Computed values

| formula | symmetry | system | method | remark | result | expt. |
|---|---|---|---|---|---|---|
| WC-type TaC | P-6m2 | - | LDA | - | heat of formation -0.3 eV/atom | TaC (Fm-3m): formation enthalpy = -35 kcal/mol, or -0.759 eV/atom (298 K) |
| ScIn₇N₈ | C2/m, no. 12 | [001] axis strained uniaxially by -3% | GFN1-xTB (tight binding) | - | volume per atom 11 A^3/atom | - |
| niobium monosulfide | P-6m2, no. 187 | - | r2SCAN | - | near-Fermi-level density of states (DOS, window half-width ≈ 0.2 eV) 0.599 states/eV per atom; average band velocity magnitude at E_F 5.780 10⁵ m/s | - |
| β-antimony telluride | C2/m, no. 12 | - | PBE+D3(BJ) | - | shortest Sb–X distance (X any atom) 2.883 angstrom | - |
| alpha-lead fluoride | - | - | PBE0@PBE | - | computed band-gap energy 6.4 eV | PbF2 (phase not stated): band gap = 5.8 eV (300 K) |
| LaZrBr₂ | - | sheet, under an in-plane biaxial strain of +2.4% | PBE | - | avg. NN distance r_NN 2.945 angstrom; vertical distance between the top and bottom atoms 6.568 angstrom; shortest Br nearest-neighbour distance 2.836 angstrom; distance from bromine to the furthest atom in its first coordination sphere 3.054 angstrom | - |
| SrAl₂HfO₆ | P4/mmm, no. 123 | same cell size and shape as BaAl₂HfO₆ | LDA | - | computed minimum direct band gap 2.633 eV | - |
| Cs₃Cl₂Br | P-3m1, no. 164 | - | optB88-vdW | - | volume per atom 37 A^3/atom | - |
| vacancy-ordered double perovskite rubidium hexachlorotellurate | - | - | GW (G0W0 from PBE) | - | computed band-gap energy 4.4 eV | optical gap = 2.38 eV (300 K, diffuse reflectance) |
| TaNbN₂ | P-6, no. 174 | [0001] axis strained uniaxially by -3% | PBE | - | average lateral strain 0.627 % | - |
| LaFe₂P₂ | I4/mmm, no. 139 | - | PBE | - | mass density 6.526 g/cc; avg. NN distance r_NN 2.392 angstrom; unit-cell edge length a 3.817 angstrom; unit-cell parameter c 10.92 angstrom; average of the 4 shortest interatomic distances from the Fe site 2.201 angstrom | a = 3.838, c = 11.006 Å (295 K) |
| HfPtSe₄ | P2/m, no. 10 | - | HSE06 | doubtful | computed minimum direct band gap 1.262 eV | - |
| TiTaCo₆ | P4/mmm, no. 123 | - | MACE-MPA-0 (machine-learned potential) | - | volume per atom 12 A^3/atom | - |
| Ag₂CuSn | Pm, no. 6 | - | MACE-MPA-0 (machine-learned potential) | - | bulk modulus B_0 74 GPa | - |
| MoRe | Cmmm | - | PBE | - | near-Fermi-level density of states (DOS, window half-width ≈ 0.2 eV) 0.936 states/eV per atom; average band velocity magnitude at E_F 6.834 10⁵ m/s; ΔE relative to Cmm2 -21.08 meV atom⁻¹ | - |
| Hf₂Ta | P3m1, no. 156 | - | PET-MAD-S 1.6 (machine-learned potential) | - | volume per atom 20 A^3/atom | - |
| Zr₃HfO₈ | P-4m2, no. 115 | +2% (001) biaxial strain, out-of-plane dimension fixed | PBEsol | - | avg. NN distance r_NN 2.088 angstrom; shortest Zr nearest-neighbour distance 2.091 angstrom; distance from zirconium to the furthest atom in its first coordination sphere 2.091 angstrom | - |
| manganese chromite | I4₁md, no. 109 | - | PET-OMat-S (machine-learned potential) | doubtful | bulk modulus B_0 163 GPa | MnCr2O4 (Fd-3m): bulk modulus = 199.2 GPa (powder, synchrotron XRD in diamond-anvil cell to 9 GPa) |
| Rb2PtS2 | Immm | +3% biaxial strain in the (001) plane | r2SCAN | - | computed minimum direct band gap 1.813 eV | - |
| Pt₄GeSi₃ | R3m, no. 160 | - | PET-OMat-S (machine-learned potential) | - | lowest ω_opt(Γ) (< 0 if imaginary) -57.14 cm-1 | - |
| GeSiC₂ | P3m1, no. 156 | (0001) biaxial strain, ε = +2% | PBEsol | without LO-TO splitting | top zone-centre optical mode 839 cm-1 | - |
| Gd₂SmRh₉ | R-3m, no. 166 | - | PBE+U | 4f levels left out | computed E_CBM − E_VBM over the mesh k-points only (may exceed the true E_g, taken as 0 if below 0.1 eV) 0.00 eV | - |
| TlInP₂ | R3m, no. 160 | (11-20) biaxial strain, ε = +2% | r2SCAN | - | energy difference ΔE with respect to the unstrained lattice 7.790 meV atom⁻¹; mean in-plane stress σ_∥ (positive = tensile) 2.311 GPa | - |
| Si₃Ge₅ | Cm, no. 8 | (001) biaxial strain, ε = +0.5% | r2SCAN | - | unit-cell edge length a 14.72 angstrom; unit-cell edge length b 3.950 angstrom; unit-cell parameter c 6.793 angstrom; mass density 4.255 g/cc; avg. NN distance r_NN 2.404 angstrom; shortest Si nearest-neighbour distance 2.390 angstrom | - |
| Ge7Si3 | R3m | -1.6% biaxial strain in the (10-10) plane | Tersoff (force field) | - | volume per atom 21 A^3/atom | - |
| Sn₃HfO₈ | Cmmm, no. 65 | - | PBE | - | volume per atom 13 A^3/atom | - |
| CdI2-type SiS2 | P-3m1 | - | PBE+D3(BJ) | - | mass density 2.889 g/cc; avg. NN distance r_NN 2.303 angstrom; unit-cell edge length a 3.265 angstrom; unit-cell parameter c 5.740 angstrom; shortest Si–X distance (X any atom) 2.303 angstrom | SiS2 (Ibam): density = 2 g/cm³ |
| GaAlBP₃ | C222₁, no. 20 | - | WC | - | directionally averaged hole effective mass (harmonic mean) 0.310 m₀ | - |
| O1-NiO2 | P-3m1 | - | PBE+D3(BJ) | doubtful | ε_s 16 | - |
| cadmium fluoride | P3₁21, no. 152 | - | PET-MAD-S 1.6 (machine-learned potential) | - | heat of formation -2.3 eV/atom | CdF2 (Fm-3m): formation enthalpy = -700.4 kJ/mol, or -2.42 eV/atom (298 K, fluorine bomb calorimetry) |
| GaBNP | P-6m2, no. 187 | (0001) biaxial strain, ε = -1.2% | RPBE+D3 | - | volume per atom 15 A^3/atom | - |
| ErGa₃ | Pm-3m, no. 221 | P = 5 GPa | AM05+U | - | volume per atom 17 A^3/atom | ErGa3 (Pm-3m) at ambient pressure: volume = 18.67 Å³/atom (diffraction) |